Simulation summary

Within mBJ, C substituting for N (next to 4 Sc and 2 Y) in YSc3AlN5 (space group Cm) (1 in 15) is found to have a calculated largest energy gap near the Fermi level of 0.927 eV and a calculated ε(lowest unoccupied) − ε(highest occupied) of 0.000 eV.
Within r²SCAN0, SnSi₅C₆ (space group No. 156) is found to have a calculated largest energy gap near the Fermi level of 2.708 eV and a calculated ε(lowest unoccupied) − ε(highest occupied) of 2.708 eV.
Within PBE, alpha-LiAlO₂ (+1% in-plane biaxial strain, (0001)-oriented (pseudocubic {111})) is found to have a calculated largest energy gap near the Fermi level of 6.113 eV and a calculated ε(lowest unoccupied) − ε(highest occupied) of 6.113 eV.
K incorporated on the Rb sublattice (site 2 of 3) in monoclinic CuRb3O2 (space group P2_1/c) (1 in 12) was studied in PBE, where its calculated largest energy gap near the Fermi level equals 1.737 eV and its calculated ε(lowest unoccupied) − ε(highest occupied) equals 1.737 eV.
Within HSE06, the Ga_Zn defect in Zn₄SeS₃ (space group No. 215) (1 of 16 replaced) is found to have a calculated largest energy gap near the Fermi level of 1.996 eV, a calculated ε(lowest unoccupied) − ε(highest occupied) of 0.218 eV, a total spin moment per cell of 1 μB and a maximum local spin moment of 0.218 μB.
spinel CdAl₂S₄ (space group No. 227) was studied in HSE06, where its calculated largest energy gap near the Fermi level equals 3.553 eV and its calculated ε(lowest unoccupied) − ε(highest occupied) equals 3.553 eV. Experimentally, CdAl2S4 (tetragonal, I-4) has a band gap of 4.2 eV (approximate).
Within PBEsol, the neutral Se_S defect in Zn₂SSe (space group No. 115) (biaxially strained by -0.8% in the (001) plane, cell of 32 atoms) is found to have a calculated largest energy gap near the Fermi level of 1.549 eV and a calculated ε(lowest unoccupied) − ε(highest occupied) of 1.549 eV.
γ-Y2Si2O7 (space group P21/c) was studied in PBE, where its calculated largest energy gap near the Fermi level equals 5.146 eV and its calculated ε(lowest unoccupied) − ε(highest occupied) equals 5.146 eV.
Cs₂PdCl₄ (space group No. 123) was studied in PBE (remark: doubtful), where its calculated largest energy gap near the Fermi level equals 1.748 eV.
The Fe_Ti defect (site 2 of 2) in hexagonal BaTiO₃ (1 of 6 replaced) was studied in HSE06 (remark: doubtful), where its calculated largest energy gap near the Fermi level equals 2.476 eV. As measured, undoped BaTiO3 (tetragonal, P4mm) has a band gap of 3.3 eV.
The Mg_Al defect (site 2 of 2) in InAl₂N₃ (space group No. 36) (1 of 8 replaced) was studied in LDA, where its calculated largest energy gap near the Fermi level equals 2.094 eV and its calculated ε(lowest unoccupied) − ε(highest occupied) equals 0.000 eV.
Within PW91, PbSb2O6-type SrSb₂O₆ (space group No. 162) is found to have a calculated largest energy gap near the Fermi level of 2.717 eV and a calculated ε(lowest unoccupied) − ε(highest occupied) of 2.717 eV. As measured, it has a band gap of 5.0 eV (powder, optical).